Simulation summary

NaInClI (P4/mmm) was studied in DFT (PBEsol), where its directional harmonic mean hole mass ⟨1/mh*⟩⁻¹ equals 0.137 m₀. Within hybrid DFT (HSE06), lithium oxide (Li₂O) (Pn3̄m) is found to have a calculated VBM–CBM gap of 4.15 eV. Experimentally, Li2O (Fm-3m) has an optical gap of 6.6 eV (optical absorption).